Computed values

| crystal | symmetry | system | functional | remark | result | experimental value |
|---|---|---|---|---|---|---|
| Mg$_{3}$Zn$_{2}$CdO$_{6}$(10$\bar{1}$0) | No. 157 | 5.0 Å film | DFT-r2SCAN | - | calculated energy gap 2.55 eV | - |
| In2Al3N5 | R-3m | neutral N vacancy (site 1 of 3), 40-atom cell | DFT-PBE | - | mean radial displacement of the defect's first coordination shell (positive outward) 0.025 Å; displacement d$_{max}$ of the most displaced host atom 0.120 Å | - |
| molybdomenite (PbSeO$_{3}$) | - | - | PBE0@PBE | - | calculated energy gap 4.67 eV | band gap = 3.17 eV |
| zinc blende ZnSe(110) | No. 216 | 10.0 Å film | TPSS | - | CBM depth below vacuum 3.69 eV | electron affinity = 4.12 eV ((110) face, photoemission ionisation energy minus band gap) |
| VCoSb | No. 216 | - | SCAN | doubtful | density of states N(E) averaged over approximately E$_{F}$ ± 0.4 eV 0.828 states/eV per atom; spin polarization P close to the Fermi level 92.78 %; maximum site-projected spin moment 1.449 Bohr magnetons | - |
| Cu$_{2}$InAlSe$_{4}$ | No. 82 | neutral In monovacancy, 32-atom cell, from the pure elements | DFT-PBE | - | E$_{f}$ 2.30 eV | - |
| Si$_{5}$C | No. 44 | neutral F in an interstitial position, 30-atom cell | DFT-PBEsol | - | displacement d$_{max}$ of the most displaced host atom 1.011 Å | - |
| fluorite-type ScH$_{2}$(110) | - | 8.4 Å film | DFT-PBEsol | - | calculated energy gap 0.00 eV | - |